DFT results

CrVO4 (space group Pmn21) (on the lattice of CrNbO4) was studied in r2SCAN, where its total magnetic moment per atom equals 0.50 μB per atom.
Within PET-OMat-S (machine-learned potential), NbV3Si4 (space group Pmmm) (remark: without LO-TO splitting) is found to have a highest-frequency Γ mode without LO–TO splitting of 442 cm-1.
Within PBEsol, MgO (space group P42/mnm) is found to have a lattice parameter along the a axis of 5.506 angstrom, a unit-cell parameter c of 3.275 angstrom, a D_calc of 2.697 g cm⁻³, an average nearest-neighbor distance ⟨dNN⟩ of 1.954 angstrom, a shortest Mg–neighbor distance in the first coordination shell of 1.954 angstrom and a longest center-to-vertex distance in the Mg coordination polyhedron of 1.998 angstrom. In the lab, MgO (Fm-3m) shows a density of 3.58 g/cm³ (Irtran 5).
orthorhombic Pb3HfZr2O9 (space group Cmmm) was studied in PBE, where its volume equals 14.6 Å^3/atom.
hexagonal ordered Si0.5Ge0.5 (space group P-6m2) (+0.8% uniaxial strain along [11-20]) was studied in HSEsol, where its calculated bandgap energy equals 0.56 eV. Experimentally, Si0.5Ge0.5 (alloy, amorphous) has an optical gap of 1.45 eV (film, hydrogenated a-Si,Ge:H, about 50 at.% Ge, glow discharge, Tauc plot).
trigonal Mg3H4O5 (space group P-3m1) (+2.4% uniaxial strain along [1-100], other dimensions held) was studied in PBEsol+D3, where its harmonic average of the effective mass of holes over crystal directions equals 1.186 m0.
hexagonal ordered Zr0.5Ti0.5Ge (space group P-6m2) (started as P3m1) was studied in r2SCAN, where its density of electronic states g(E) within roughly 0.2 eV on either side of the Fermi level equals 0.217 states/eV per atom and its E − E(P-6m2) equals 0.31 meV atom⁻¹.
orthorhombic Sn3GeSi2N8 (space group Imm2) was studied in WC, where its harmonic average of the effective mass of holes over crystal directions equals 0.839 m0.
CoAs (space group P63mc) was studied in r2SCAN, where its calculated bandgap energy equals 0.00 eV. In the lab, CoAs (Pnma) shows a band gap of 0 eV (metallic, no gap).
monoclinic Cu7Zn (space group P2/m) (+0.8% biaxial strain in the (001) plane) was studied in PW91 (remark: doubtful: it includes the strain energy of another functional's geometry), where its energy relative to the unstrained structure equals 1.724 meV atom⁻¹.
cubic RuSi2 (space group Fm-3m) was studied in r²SCAN+rVV10, where its density of electronic states g(E) within roughly 0.2 eV on either side of the Fermi level equals 0.688 states/eV per atom and its Fermi-surface average of vF equals 6.138 10⁵ m/s.
NiPd (space group C2/m) was studied in PBE, where its total magnetic moment per atom equals 0.54 μB per atom.
Within PBEsol, orthorhombic ordered Hf0.5Ti0.5Si (space group Pmc21) is found to have a volume of 15.7 Å^3/atom.
Within PBEsol, cuprite Cu2O is found to have a lattice parameter along the a axis of 4.232 angstrom, a D_calc of 6.270 g cm⁻³ and an average nearest-neighbor distance ⟨dNN⟩ of 1.832 angstrom. In the lab, it shows a = 4.26 Å (cubic) and a density of 6.1 g/cm³ (Cu2O type, 293 K, X-ray density).
Within revPBE, cubic GdAg3B (space group Pm-3m) (remark: doubtful) is found to have a density of electronic states g(E) within roughly 0.2 eV on either side of the Fermi level of 0.401 states/eV per atom and a spin polarization ratio near the Fermi energy of 42.01 %.
Within PBEsol, monoclinic NaNiO2 (space group P21/c) is found to have a total magnetic moment per atom of 0.25 μB per atom.
monoclinic SbGa7PAs7 (space group Cm) was studied in PBE, where its ΔHf equals -0.22 eV per atom.
Within PBEsol, monoclinic Ba2LaNbO6 (space group C2/m) (-3.6% biaxial strain in the (001) plane) (remark: doubtful) is found to have a CBM effective mass of 0.80 m0.
rhombohedral ordered Sn0.5Ge2.5N4 (space group R-3m) was studied in r2SCAN (remark: doubtful), where its harmonic average of the effective mass of holes over crystal directions equals 0.810 m0.
Within PET-OMat-S (machine-learned potential), MgCu2-type SrAl2 (space group Fd-3m) is found to have a B0 of 48 GPa.
Within MACE-MPA-0 (machine-learned potential), tetragonal Sr2TiPbO6 (space group P4/mmm) is found to have an isotropic shear modulus μ (Hill approximation) of 72.24 GPa, a polycrystalline Young's modulus (Hill) of 184.2 GPa, a C11 of 235.1 GPa, a C12 of 97.93 GPa, a C13 of 78.78 GPa and a C33 of 244.6 GPa.
Within LDA, hexagonal Na2Pt (space group P63/mmc) (+0.5% biaxial strain in the (10-10) plane) (remark: without LO-TO splitting) is found to have a highest-frequency Γ mode without LO–TO splitting of 244 cm-1.
LiSi2C4 (space group Amm2) was studied in PBE, where its ΔHf equals 0.40 eV per atom.
Within PBEsol, zinc-blende CdTe (+1% uniaxial strain along [111]) is found to have a volume of 34.4 Å^3/atom. Experimentally, unstrained CdTe (F-43m) has a volume of 34.01 Å³/atom (diffraction).